Simulation summary

In the lab, Zr3Ir (I-42m) shows a volume of 20.59 Å³/atom (diffraction). According to LAK, Zr3Ir (Pm-3n) has a volume of 20.6 Å3/atom.
According to r2SCAN meta-GGA, Ge₄SSeTe₂ (P4/mmm, no. 123) has a volume of 24.0 Å3/atom.
At the DFT-LDA level, ordered InSb₀.₅As₀.₅ (P4̄m2, no. 115) (uniaxial strain ∥ [110]: -0.5%) shows a volume of 30.6 Å3/atom.
At the PET-OMAD-S (machine-learned potential) level, Ga₄AlAs₂Sb₃ (Imm2, no. 44) shows a volume of 26.2 Å3/atom.
At the r2SCAN meta-GGA level, Li₄Zn₃ (I4/mmm, no. 139) shows a volume of 15.3 Å3/atom.
According to PET-MAD-S 1.6 (machine-learned potential), Zr₃W₃C₅ (Cm, no. 8) (+1% (001) biaxial strain) has a volume of 12.7 Å3/atom.
Experiment gives AsS (P21/c) a volume of 24.94 Å³/atom (293 K, diffraction). At the SCAN+rVV10 level, AsS (P6₃/mmc, no. 194) shows a volume of 18.3 Å3/atom.
At the MACE-MPA-0 (machine-learned potential) level, Bi₂SeO₆ (Cmce, no. 64) shows a volume of 13.3 Å3/atom.
In experiments on KO3Cl (P21/m), the volume is 17.05 Å³/atom (diffraction). According to SevenNet-0 (machine-learned potential), monoclinic KO₃Cl has a volume of 18.5 Å3/atom.
According to PET-OMat-S (machine-learned potential), SrVSbO6 (P1) has a volume of 14.5 Å3/atom.
At the SG4 level, ZnIn₂PbAs₄ (I4̄2m, no. 121) shows a volume of 27.2 Å3/atom.
According to MACE-MPA-0 (machine-learned potential), Lu2RhCuGe4 (Amm2) (-3% uniaxial strain along [010]) has a volume of 18.3 Å3/atom.
At the r2SCAN meta-GGA level, PdNi₂InSb (P3m1, no. 156) (+2% (0001) biaxial strain) shows a volume of 16.8 Å3/atom.
According to MS1, L12 FePd₃ (Pm3̄m, no. 221) (spin-polarized, FM) has a volume of 14.1 Å3/atom.
According to r2SCAN meta-GGA, Lu₃O (P6₃/mcm, no. 193) has a volume of 21.5 Å3/atom.
At the DFT (PBEsol) level, RuFeIr₆ (P4/mmm, no. 123) shows a volume of 13.6 Å3/atom.
At the DFT-LDA level, MgK₂SnS₄ (P4̄2m, no. 111) shows a volume of 28.6 Å3/atom.
At the PBE0 level, Pb₄CdSe₃Te₂ (R3̄m, no. 166) shows a volume of 29.9 Å3/atom.
According to r2SCAN meta-GGA, InAl3As4 (Fmm2) has a volume of 24.1 Å3/atom.
At the DFT (PBEsol) level, SrLa2TaO6 (R-3) shows a volume of 15.1 Å3/atom.
At the HSE06 hybrid DFT level, Cd₃HgS₂Se₂ (R3m, no. 160) (-0.8% (112̄0) biaxial strain) shows a volume of 27.1 Å3/atom.
At the DFT (PBEsol) level, W5Mo (C2/m) (+2.4% biaxial strain in the (100) plane) shows a volume of 16.1 Å3/atom.
At the GFN1-xTB (tight binding) level, ordered Sn₀.₀₆₂₅Ge₀.₈₁₂₅Si₀.₁₂₅ (P3m1, no. 156) shows a volume of 24.4 Å3/atom.
At the r2SCAN meta-GGA level, MnGe₃S₂Te₂ (R3̄m, no. 166) shows a volume of 22.5 Å3/atom.